DFT results

[DFT-r2SCAN] Nb2C [P-3m1], -3.6% uniaxial strain along [0001] (remark: without LO-TO splitting): top zone-centre optical mode = 625 cm-1
[r2SCANh] HgZn3S4 [Cm], at 0.5 GPa: calculated VBM–CBM gap = 2.24 eV
[DFT-PBEsol] CdS (cadmium sulphide) [P3_121, #152] (remark: doubtful: the cell may not be fully relaxed): avg. NN distance r_NN = 2.542 angstrom, lattice constant a = 4.017 angstrom
[DFT-PBEsol] tetragonal barium peroxide [I4/mmm, #139], uniaxial [001] strain of +1.5%: volume = 16.2 A^3/atom; vs lab value: unstrained BaO2 (I4/mmm): volume 16.52 Å³/atom (diffraction)
[DFT-HSE06] MgCdZnS3 [Cm, #8]: calculated VBM–CBM gap = 3.11 eV
[DFT-HSE06] InAl3Sb4 [P3m1, #156]: calculated VBM–CBM gap = 1.18 eV
[evGW0@r2SCAN] PdTeO3 [P2_1/m, #11], biaxial ε_∥ = -0.5%, (001) plane: calculated minimum direct band gap = 2.264 eV
[DFT-PBEsol] MgZnO2 [C2/c, #15]: average nearest-neighbor distance at the 2-coordinate Zn site = 1.826 angstrom
[DFT (LDA)] Bi7Sb [R3m, #160]: Γ-point frequency of the computational cell's topmost phonon branch = 123.3 cm-1, mixing energy relative to Bi and Sb in the R-3m structure = 2.585 meV/atom
[DSH] CsRbLi2I4 [Imm2, #44]: calculated minimum direct band gap = 6.293 eV
[r2SCAN+SOC] HgCu4 [I4/m, #87], uniaxial [110] strain of +1%: mean density of states in a window of roughly ±0.2 eV centred on E_F = 0.275 states/eV per atom
[DFT-HSE06] Na4Sn2Se3STe2 [P1]: calculated VBM–CBM gap = 2.49 eV
[DFT-r2SCAN] Pt5Ge [C2/m, #12]: mean density of states in a window of roughly ±0.2 eV centred on E_F = 0.793 states/eV per atom, shear modulus (VRH average) = 37.92 GPa, VRH Young's modulus = 107.6 GPa, VRH Poisson's ratio = 0.418, speed of sound (longitudinal, polycrystalline) = 3.784 km s⁻¹, polycrystalline shear wave velocity = 1.417 km s⁻¹
[DFT-r2SCAN] Hg7S5Te2 [R3m, #160]: heat of formation = -0.18 eV per atom
[DFT-PBEsol] In4SbPBi2 [I-4, #82], biaxial ε_∥ = +1%, (001) plane: volume = 33.8 A^3/atom
[DFT-r2SCAN] W3Al2Si4 [C2]: λ_ep = 0.346, electron MFP at 300 K = 6.079 nm
[r2SCAN+SOC] AlB2-type chromium diboride, biaxial ε_∥ = +0.75%, (11-20) plane: mean density of states in a window of roughly ±0.2 eV centred on E_F = 0.393 states/eV per atom, largest atomic spin magnetic moment = 2.203 μB, largest magnitude of the atomic orbital moment μ_L = 0.010 μB; vs lab value: unstrained CrB2 (hexagonal C32 (AlB2-type), P6/mmm): ordered moment 0.5 μB (single crystal, for Cr, neutron scattering)
[DFT-PBEsol] In3AlP2Sb2 [Pmm2, #25]: heat of formation = -0.13 eV per atom
[PET-OMat-S (machine-learned potential)] Ta3Mn3Ir3Al2Tl [Imm2, #44], biaxial ε_∥ = -1.5%, (001) plane: E_strained − E_unstrained = 7.576 meV/atom, mean in-plane normal stress in the tension-positive convention = -5.361 GPa
[rVV10] AlB2-type TiB2 [P6/mmm]: volume = 8.6 A^3/atom; vs lab value: volume 8.55 Å³/atom (diffraction)
[DFT-HSE06] beta-divanadium nitride: volume = 10.1 A^3/atom
[AM05] CdSe (cadmium selenide) [Fm-3m, #225], biaxial ε_∥ = +1%, (001) plane: mean density of states in a window of roughly ±0.2 eV centred on E_F = 0.304 states/eV per atom, mean Fermi velocity ⟨v_F⟩ = 4.075 10⁵ m/s
[DFT-r2SCAN] Cd6Be2Se5Te3 [P3m1]: electron band mass = 0.12 m0
[DFT-HSE06] B4Sb3As [P-43m, #215]: calculated VBM–CBM gap = 1.35 eV
[DFT-r2SCAN] Bi2WO6 (bismuth tungstate) [Aea2, #41], external pressure of 6 GPa: lattice constant a = 5.431 angstrom, b lattice parameter = 15.99 angstrom, lattice constant c = 5.400 angstrom, ρ = 9.885 g cm⁻³, avg. NN distance r_NN = 1.987 angstrom, maximum first-shell bond length around tungsten = 1.861 angstrom; vs lab value: Bi2WO6 (Aea2): a = 5.461 Å (nanostructure, powder XRD, on the paper's own axes); Bi2WO6 (Pca21) at ambient pressure: density 9.5 g/cm³
[r2SCAN+D4] BaGaAlS4 [P4/nbm]: m_h* (harmonic average over directions) = 0.755 m0
[DFT-HSE06] Ga3AlN4 [P3m1, #156], biaxial ε_∥ = +2.4%, (0001) plane: calculated minimum direct band gap = 3.358 eV; vs lab value: Ga3AlN4 (alloy, P63mc): band gap 3.95 eV (film, 106 nm, 300 K, spectroscopic ellipsometry)
[DFT-HSE06] Cs3RbTe2 [P-4m2, #115], biaxial ε_∥ = -0.75%, (001) plane: softest optical mode frequency at q = 0 (negative if unstable) = 36.93 cm-1
[DFT-PBEsol] Cu2HgSnTe4 [I-42m, #121], under +2.25% shear between [110] and [001]: E_strained − E_unstrained = 1.287 meV/atom, σ_shear = 0.623 GPa
[DFT-r2SCAN] Sn2PtSe3S3 [P1] (remark: doubtful: it includes the strain energy of another functional's geometry): mixing energy relative to Sn2PtSe6 and Sn2PtS6 in the P-31m structure = 3.345 meV/atom
[GW (G0W0@r2SCAN)] Cd2ZnSe3 [Cmc21]: calculated VBM–CBM gap = 1.76 eV; vs lab value: Cd2ZnSe3 (alloy, P63mc): band gap 1.99 eV (295 K, photoluminescence)
[PET-MAD-S 1.6+D3(BJ) (machine-learned potential)] HfPtSi [F-43m]: bulk elastic modulus = 177 GPa